DFT results

compound  symmetry  case  experiment  theory  remark  highest zone-center phonon frequency [cm⁻¹]
cubic Ba2 La1 O6 Sb1  Fm-3m  -  -  r²SCAN+D3(BJ)  without LO-TO splitting  760
BeCd2O3  Imm2  -  -  PET-OMat-S (machine-learned potential)  without LO-TO splitting  736
Mn2CSb  P63/mmc  -  -  SevenNet-0 (machine-learned potential)  doubtful: it relaxed to a cell whose proportions differ from the given one's by over 8%; without LO-TO splitting  459
cubic Cu1 I1  F-43m  on the lattice of CuAt  unstrained Cu1 I1 (F-43m): highest zone-centre phonon 133 cm⁻¹ (single crystal, 80 K, Raman)  DFT (LDA)  without LO-TO splitting  112
rhombohedral Br1 La1 Li1 N1  R3m  -  -  DFT (PBEsol)  without LO-TO splitting  596
hexagonal Ge1 Nb1 Pd1  P63/mmc  -  -  hybrid DFT (HSE06)  without LO-TO splitting  247
tetragonal Co1 La1 Si1  P4/nmm  -  -  SevenNet-0 (machine-learned potential)  without LO-TO splitting  362
cubic Cr2 Ta1  Fd-3m  +2% uniaxial strain along [111]  -  DFT (PBEsol)  without LO-TO splitting  416
monoclinic Br1 S4 Sb2 Sc1  C2/m  -  -  hybrid DFT (HSE06)  without LO-TO splitting  322
trigonal C1 N3 Ta2 Ti2  P3m1  -  -  DFT (PBEsol)  without LO-TO splitting  673
orthorhombic S3 Sb2  Pmn21  -  -  rVV10  without LO-TO splitting  296
trigonal S2 Se1 Te1 Ti2  P3m1  -  -  DFT (LDA)  without LO-TO splitting  380
cubic Au4 Ga1 Hg3 Mg4  P-43m  -  -  DFT (r2SCAN)  without LO-TO splitting  228
monoclinic Ge9 Sn1  Cm  -  -  MACE-MPA-0 (machine-learned potential)  without LO-TO splitting  261
trigonal As2 Ca1 La1 Pd2  P-3m1  +2.4% uniaxial strain along [11-20]  -  DFT (PBEsol)  without LO-TO splitting  224
tetragonal Pd4 Se1  P-421c  +3.6% uniaxial strain along [001]  -  DFT (PBEsol)  without LO-TO splitting  231
orthorhombic Ca1 Te3  Aea2  -  -  MACE-MPA-0 (machine-learned potential)  without LO-TO splitting  160
rhombohedral C2 Sc3  R-3m  on the lattice of Sc3N2  -  HISS  without LO-TO splitting  727
rhombohedral Al1 In3 N5 Sc1  R3m  +1% uniaxial strain along [1-100]  -  DFT (PBEsol)  without LO-TO splitting  721
cubic Ag3 Pt1  Pm-3m  -1% biaxial strain in the (111) plane  -  DFT (r2SCAN)  without LO-TO splitting  184
MgIr2Ga  Fm-3m  -  -  DFT (PBEsol)  without LO-TO splitting  350
MnF2Cl2  P2/c  at 4.5 GPa  -  r²SCAN+rVV10  without LO-TO splitting  591
trigonal C4 Hf1 Si2 W1  P3m1  -  -  DFT (PBEsol)  without LO-TO splitting  748
gamma-TiCu  P4/nmm  +3% shear strain between [100] and [001]  -  DFT (r2SCAN)  without LO-TO splitting  314